Simulation summary

CdSrAsH (P6_3mc)
functional: r²SCAN
mean Bader charge (Sr): 1.48 e
mean Bader charge (Cd): 0.43 e
mean Bader charge (As): -1.33 e
mean Bader charge (H): -0.58 e

copper pyrovanadate (Cu2V2O7) (C2/m)
functional: r²SCAN+U
Neel temperature: 16 K
mean field temperature: 28 K
Curie Weiss temperature: -18 K
magnon bandwidth: 15 meV
fastest magnon speed: 9.2 km/s
expt.: Cu2V2O7 (Fdd2): Néel temperature = 35 K (from the magnetisation, on a polycrystal)